{"compound": "cubic Cs₂MoZnF₆", "space_group": "Fm3̄m", "method": "GGA-PBE", "lowest optical phonon frequency at Γ (imaginary shown as negative) [cm-1]": -66.45}
{"compound": "tetragonal ordered HgS₀.₇₅Te₀.₂₅", "space_group": "I4̄2m", "system": "-1.2% biaxial strain in the (001) plane", "method": "GGA-PBEsol", "perpendicular strain ε⊥ along the (001) normal [%]": 1.791}
{"compound": "wurtzite boron phosphide", "system": "+1% biaxial strain in the (0001) plane, other dimensions held", "method": "SCAN", "remark": "without LO-TO splitting", "maximum zone-center phonon frequency (no LO-TO splitting) [cm-1]": 805, "experiment": "unstrained BP (zinc blende, F-43m): highest zone-centre phonon 794 cm⁻¹ (300 K, Raman scattering)"}
{"compound": "monoclinic TaNbSb₂O₁₀", "space_group": "Pm", "method": "HSE", "computed band-gap energy [eV]": 3.02}
{"compound": "MnFe2Co", "space_group": "P2/m", "system": "-1% biaxial strain in the (001) plane", "method": "r²SCAN", "computed band-gap energy [eV]": 0.00}
{"compound": "gamma′-Ni3Al", "space_group": "Pm-3m", "method": "GGA-PBE", "average DOS within approximately ±0.2 eV of the Fermi level [states/eV per atom]": 0.861, "⟨vF⟩ [10⁵ m/s]": 2.437, "spin polarization near EF [%]": -42.83, "maximum atom-resolved spin moment [μ_B]": 0.272, "experiment": "ordered moment 0.075 μB (cubic Cu3Au type (L1_2), for Ni, magnetisation)"}
{"compound": "trigonal FeNi₅", "space_group": "P3̄m1", "system": "at 6 GPa", "method": "GGA-PBEsol", "net spin moment [μB/atom]": 0.96}
{"compound": "monoclinic PtNi₃GeSi₃", "space_group": "Pm", "method": "GGA-PBEsol", "average volume per atom [Å3/atom]": 13.0}
{"compound": "pyrochlore Y2Hf2O7", "space_group": "Fd-3m", "system": "+0.5% uniaxial strain along [110]", "method": "GGA-PBE", "remark": "doubtful: the differences between the cells may be largely numerical noise or rounding", "hole eff. mass (directional harmonic avg.) [m₀]": 0.774}
{"compound": "hexagonal Lu₃CuS₃Te₂", "space_group": "P6̄2m", "method": "PBEsol+D3", "hole eff. mass (directional harmonic avg.) [m₀]": 0.650}
{"compound": "trigonal CdHgBe₂S₄", "space_group": "P3m1", "system": "-0.75% uniaxial strain along [0001]", "method": "GGA-PBEsol", "remark": "doubtful", "relative permittivity εr (electronic contribution, averaged over directions)": 6.780}
{"compound": "LaFeO3", "space_group": "R-3c", "system": "at 4 GPa", "method": "WC", "average DOS within approximately ±0.2 eV of the Fermi level [states/eV per atom]": 0.545, "spin polarization near EF [%]": -65.63, "maximum atom-resolved spin moment [μ_B]": 2.395, "experiment": "LaFeO3 (orthorhombic perovskite, Pnma) at ambient pressure: ordered moment 4.6 μB (for Fe)"}
{"compound": "HfZrN2", "space_group": "P4/mmm", "system": "+1.6% biaxial strain in the (001) plane, other dimensions held", "method": "r²SCAN", "lowest optical phonon frequency at Γ (imaginary shown as negative) [cm-1]": 169.0}
{"compound": "orthorhombic ordered Si₀.₅Ge₀.₅O₂", "space_group": "Cmmm", "method": "GGA-PBEsol", "remark": "without LO-TO splitting", "maximum zone-center phonon frequency (no LO-TO splitting) [cm-1]": 872}
{"compound": "trigonal Hf₃Zr₂S₃Se₇", "space_group": "P3m1", "system": "-0.75% biaxial strain in the (0001) plane", "method": "r²SCAN+D3(BJ)", "E_strained − E_unstrained [meV/atom]": 1.354, "mean in-plane normal stress in the tension-positive convention [GPa]": -1.188}
{"compound": "tetragonal Zr₂Al", "space_group": "I4/mcm", "system": "-0.8% biaxial strain in the (001) plane", "method": "GGA-PBE", "average DOS within approximately ±0.2 eV of the Fermi level [states/eV per atom]": 1.070}
{"compound": "orthorhombic Sn₂SbS₂Cl₃", "space_group": "Cmc2₁", "method": "GGA-PBE", "remark": "doubtful: it includes the strain energy of another functional's geometry", "enthalpy of formation [eV per atom]": -0.65}
{"compound": "tetragonal Ba₂ZrSnO₆", "space_group": "P4/mmm", "system": "+2.4% biaxial strain in the (110) plane", "method": "GGA-PBEsol", "E_strained − E_unstrained [meV/atom]": 15.35, "mean in-plane normal stress in the tension-positive convention [GPa]": 7.090}
{"compound": "hexagonal LiInO₂ (lithium indium oxide)", "space_group": "P6₃/mmc", "method": "r²SCAN", "remark": "doubtful", "hole eff. mass (directional harmonic avg.) [m₀]": 1.831}
{"compound": "GeSe (germanium monoselenide)", "system": "2D sheet, +3% uniaxial strain along a shortest lattice vector, other dimensions held", "method": "GGA-PBEsol", "remark": "doubtful", "hole eff. mass (directional harmonic avg.) [m₀]": 0.156}
{"compound": "cubic AlN (aluminum nitride)", "space_group": "Fm3̄m", "system": "-1% biaxial strain in the (111) plane", "method": "r²SCAN", "average volume per atom [Å3/atom]": 8.1, "experiment": "unstrained AlN (P63mc): volume 10.43 Å³/atom (diffraction)"}
{"compound": "orthorhombic Cs₂Pb₂Cl₃Br₃", "space_group": "Pmmm", "method": "SevenNet-0 (machine-learned potential)", "G_VRH [GPa]": 7.31, "VRH-averaged elastic modulus E [GPa]": 19.59}
{"compound": "SiGe", "space_group": "P-6m2", "system": "-1.5% biaxial strain in the (10-10) plane", "method": "MACE-MPA-0 (machine-learned potential)", "remark": "without LO-TO splitting", "maximum zone-center phonon frequency (no LO-TO splitting) [cm-1]": 413, "experiment": "Si0.5Ge0.5 (diamond-type random alloy, Fd-3m): highest zone-centre phonon 490 cm⁻¹ (film, 300 K, Raman scattering)"}
{"compound": "rhombohedral BaSnF₆ (barium hexafluorostannate)", "space_group": "R3̄", "method": "GGA-PBE", "electron band mass [m₀]": 0.64}
{"compound": "rhombohedral CdB₂HfO₆", "space_group": "R3̄", "method": "HSE06@PBE", "computed min. direct gap [eV]": 6.352}
{"compound": "TaVWN3", "space_group": "Amm2", "system": "-2.4% uniaxial strain along [001]", "method": "r²SCAN", "average volume per atom [Å3/atom]": 9.8}
{"compound": "rhombohedral MgZnSn₂O₆", "space_group": "R3", "system": "+1.5% biaxial strain in the (0001) plane, other dimensions held", "method": "rigid-ion Morse (force field)", "E_strained − E_unstrained [meV/atom]": 6.165, "mean in-plane normal stress in the tension-positive convention [GPa]": 5.609}
{"compound": "tetragonal Zr₂CN", "space_group": "P4/mmm", "system": "+3% biaxial strain in the (100) plane", "method": "GGA-PBEsol", "remark": "without LO-TO splitting", "maximum zone-center phonon frequency (no LO-TO splitting) [cm-1]": 510}
{"compound": "hexagonal Gd₂Tl₂SbBi₃", "space_group": "P6/mmm", "method": "PBE+U", "a [Å]": 13.92, "c-axis lattice parameter [Å]": 4.538}
{"compound": "tetragonal CoNiCu", "space_group": "I4mm", "method": "SCAN", "average DOS within approximately ±0.2 eV of the Fermi level [states/eV per atom]": 0.674, "⟨vF⟩ [10⁵ m/s]": 3.956, "spin polarization near EF [%]": -60.58, "maximum atom-resolved spin moment [μ_B]": 1.926}
{"compound": "MgZnO2", "space_group": "R-3m", "method": "DFT-LDA", "computed band-gap energy [eV]": 2.14, "experiment": "Mg0.5Zn0.5O (alloy): band gap 4.5 eV (film)"}
{"compound": "tetragonal LuMgAlC₂", "space_group": "P4̄m2", "method": "GGA-PBE", "mass density [g/cm³]": 5.521, "⟨dNN⟩ [Å]": 2.237, "a [Å]": 3.668, "c-axis lattice parameter [Å]": 5.594, "average nearest-neighbor distance at the 4-coordinate Mg site [Å]": 2.188}